DFT results

At the WC level, NbHf₂SiC₄ (space group P3m1) shows a DOS within ~0.2 eV of EF of 0.422 states/eV per atom.
At the r2SCAN level, Pd₈SnGe (space group C2/m) shows a mass per unit volume of 10.40 g/cm3, an average nearest-neighbour interatomic distance of 2.513 Å, an a-axis length of 8.218 Å, a unit-cell parameter b of 7.962 Å, a lattice constant c of 5.481 Å and a conventional-cell β of 111.8 deg.
According to MS1, SnGe₃Se₃Te (space group Pm) (remark: doubtful: it includes the strain energy of another functional's geometry) has a ΔHf of -0.13 eV per atom.
At the r2SCAN level, Al₃PAs₂ (space group Imm2) (at p = 8 GPa) shows an a-axis length of 3.859 Å, a unit-cell parameter b of 11.57 Å, a lattice constant c of 5.450 Å, a mass per unit volume of 3.573 g/cm3, an average nearest-neighbour interatomic distance of 2.336 Å and a minimum first-shell distance around Al of 2.310 Å.
According to SCAN+rVV10, Hf₂ZrSeTe₅ (space group P3m1) (at p = 4 GPa) has a mean atomic volume of 26.5 Å³ per atom.
According to PBEsol, RbPbTlBr₆ (space group P312) has a compression modulus of 10 GPa.
According to PBEsol, NbNi (space group P4/mmm) has a C13 of 162.3 GPa, a C33 of 320.8 GPa, a C44 of 115.2 GPa, a Poisson's ratio νH in the Hill approximation of 0.380, an isotropic aggregate VP of 5.571 km/s and a shear sound speed (polycrystalline) of 2.451 km/s.
At the PBEsol level, BaSr₂Bi₂ (space group P3̄m1) (remark: doubtful: two programs disagree under PBEsol) shows a mean atomic volume of 42.5 Å³ per atom.
According to LDA, CaTlI3 (space group P21/m) has a mean atomic volume of 37.6 Å³ per atom.
At the vdW-DF2 level, PdCoO₂ delafossite shows a DOS within ~0.2 eV of EF of 0.262 states/eV per atom and a Fermi velocity averaged over the Fermi surface of 3.440 10⁵ m/s.
According to r²SCANh, LiFeF₄ (space group Cmmm) has a magnetic moment of 0.00 Bohr magnetons per atom.
At the SevenNet-0 (machine-learned potential) level, MoPd₄ (space group R3̄m) (biaxially strained by -1.5% in the (0001) plane) shows a strain-induced change in total energy of 7.283 meV/atom and an average of the two in-plane principal stresses (tension taken as positive) of -5.266 GPa.
At the HSE06 level, Ca₂WO₅ (space group C2/c) shows a ΔHf of -2.73 eV per atom.
At the r²SCAN+D3(BJ) level, RbAlTe₂ (space group C2/c) shows a static dielectric constant ε0 of 8.3.
At the PBEsol level, ScIrGa2 (space group Cmcm) (-3% uniaxial strain along [010]) shows a mean atomic volume of 16.3 Å³ per atom.
According to LDA, Co₃Rh (space group Pm3̄m) has a DOS within ~0.2 eV of EF of 1.501 states/eV per atom, a Fermi velocity averaged over the Fermi surface of 2.881 10⁵ m/s, a spin polarization near the Fermi level of -38.22 % and a largest on-site spin moment of 1.658 μB.
According to PBEsol, NaGeO6I (space group P312) (remark: doubtful) has a directional harmonic mean hole mass ⟨1/mh*⟩⁻¹ of 5.490 m_0.
According to PET-OMat-S (machine-learned potential), TiNiPd₂ (space group P4/mmm) (at p = 3 GPa) has a lowest optical phonon frequency at Γ (imaginary shown as negative) of 128.5 1/cm.
At the PBEsol level, Sc₃In₂GaN₆ (space group P3m1) shows a ΘD (elastic) of 429.9 K.
According to HSE12s+SOC, MnP-type PtGe (biaxially strained by -1.5% in the (100) plane) has a DOS within ~0.2 eV of EF of 0.202 states/eV per atom, a strain-induced change in total energy of 5.790 meV/atom and an average of the two in-plane principal stresses (tension taken as positive) of -3.681 GPa.
According to PBEsol, fcc Au (+2% uniaxial deformation along [110]) has a mean atomic volume of 17.1 Å³ per atom. In the lab, unstrained Au (Fm-3m) shows a volume of 16.88 Å³/atom (293 K, diffraction).
At the GW (G0W0 from HSE06) level, GaAl₅SbAs₅ (space group P3m1) (-4.5% biaxial strain in (0001), no Poisson relaxation) shows a calculated bandgap energy of 0.98 eV.
At the HSE12 level, TaWNiCu (space group Pmmm) (remark: without LO-TO splitting) shows a highest optical phonon frequency at Γ of 236 1/cm.
According to PET-OMAD-S (machine-learned potential), InGa₃Sb₃As (space group Cm) has a compression modulus of 48 GPa.
According to PET-MAD-S 1.6 (machine-learned potential), face-centered cubic Pd (biaxially strained by -1.5% in the (111) plane) has a strain-induced change in total energy of 6.121 meV/atom and an average of the two in-plane principal stresses (tension taken as positive) of -4.683 GPa.
According to optB86b-vdW, Lu4NO3 (space group Pm-3m) has a ΔHf of -2.73 eV per atom.
According to HSE06, Hf4PtCo (space group P4/mmm) (remark: without LO-TO splitting) has a highest optical phonon frequency at Γ of 174 1/cm.
At the HISS level, NbPtZn (space group P6̄m2) (remark: without LO-TO splitting) shows a highest optical phonon frequency at Γ of 245 1/cm.
According to HSE06, Ta₂Se₃ (space group P2₁/m) (biaxially strained by -3% in the (010) plane) has a mean atomic volume of 19.2 Å³ per atom.
At the evGW0@r²SCAN level, CaZnOTe (space group P6₃mc) shows a calculated direct band gap of 2.968 eV.
At the PBEsol level, PuCl3 (space group P63/m) shows a magnetic moment of 1.25 Bohr magnetons per atom.
At the r2SCAN level, TlRbBi₂S₄ (space group C2) (in the unit cell of CsRbBi₂S₄) shows a lowest optical phonon frequency at Γ (imaginary shown as negative) of -40.65 1/cm.